Compound, Space group, System, Functional, Remark, Result, lab value
ScZr3Si4, Imm2, "(100) surface, 9.5 Å film", DFT (LDA), -, "near-Fermi-level density of states (DOS, window half-width ≈ 0.2 eV) 0.709 states/eV per atom", -
NiAs-type magnesium sulfide, -, "Ag on the Mg site, substitution level 1/18", DFT (PBEsol), -, substitution energy E_sub 3.6 eV, -
tin monoxide (SnO), -, "In on the Sn site in a sheet, 5.56% In doping", DFT (PBEsol), "doubtful: the average over energy may be far from the value at the Fermi level itself, and can even change the other way", "near-Fermi-level density of states (DOS, window half-width ≈ 0.4 eV) 0.088 states/eV per atom", -
Al₅Cu, Cmmm, "(100)-oriented surface, 7.9 Å thick film", DFT (LDA), doubtful: it includes the strain energy of another functional's geometry, surface energy per unit area 1.3 J/m², -
TiNb4AlC2, P-6m2, "Pb substituting for Al, 1 in 4", DFT (LDA), doubtful: it includes the strain energy of another functional's geometry, substitution energy E_sub 1.0 eV, -
rutile hafnium oxide, -, "(100)-oriented surface, 12.1 Å thick film", DFT (PBE), -, calculated band gap Eg 4.1 eV, "bulk HfO2 (monoclinic, P21/c): band gap 5.7 eV"
bcc cesium, -, -, DFT (PBEsol), -, "near-Fermi-level density of states (DOS, window half-width ≈ 0.4 eV) 1.183 states/eV per atom; shear modulus (VRH average) 0.72 GPa; Young's modulus (Voigt–Reuss–Hill average) 1.95 GPa; stiffness matrix element C11 2.36 GPa; stiffness matrix element C12 1.97 GPa; stiffness matrix element C44 1.59 GPa", "shear modulus 0.65 GPa (bcc, 298 K), Young's modulus 1.75 GPa (bcc), C11 2.47 GPa (bcc, single crystal, 78 K), C12 2.06 GPa (cubic, single crystal, 78 K), C44 1.48 GPa (bcc, single crystal, 78 K)"
BiBe₂I, P3m1, "(112̄0)-oriented surface, 4.1 Å thick film", DFT (PBE), "doubtful: the cells may differ in a second way, such as a distortion that only some of them made, so their differences needn't come from the stated change", electron affinity (EA) 3.0 eV, -
MoWSe₄, C2/m, -, PET-OMat-S+D3(BJ) (machine-learned potential), -, formation energy -0.6 eV atom⁻¹, -
BaPd₂SbBi, Pmm2, -, SevenNet-0 (machine-learned potential), without LO-TO splitting, top zone-centre optical mode 155 cm⁻¹, -
monoclinic InGaO3, C2/m, -, MACE-MPA-0 (machine-learned potential), -, cell volume per atom 13 Å³/atom, InGaO3 (P63/mmc): volume 11.42 Å³/atom (diffraction)
GaIn₂AsSb₂, P3m1, "Pb on the In site (next to 4 Sb), 25% Pb doping", DFT (PBEsol), doubtful, total magnetic moment per cell 0.172 μ_B; highest spin moment of any atom 0.025 μ_B, -
NbTaNa₂O₆, P4/m, -, DFT (PBE), -, average electron effective mass 0.43 m_0, -
CZTS (Cu₂ZnSnS₄), I4̄, "neutral missing Sn atom, pure-element reservoirs, 32-atom supercell", AM05, doubtful: it includes the strain energy of another functional's geometry, E_form 3.3 eV, -
SiO2, -, "(100) film, about 8 Å thick", DFT (r2SCAN), -, VBM depth below vacuum 9.1 eV, -
rhombohedral Sb2Se3, R-3m, "sheet, 2 layers", optB88-vdW, -, calculated smallest direct gap 0.350 eV, bulk Sb2Se3 (Pnma): smallest direct gap 1.22 eV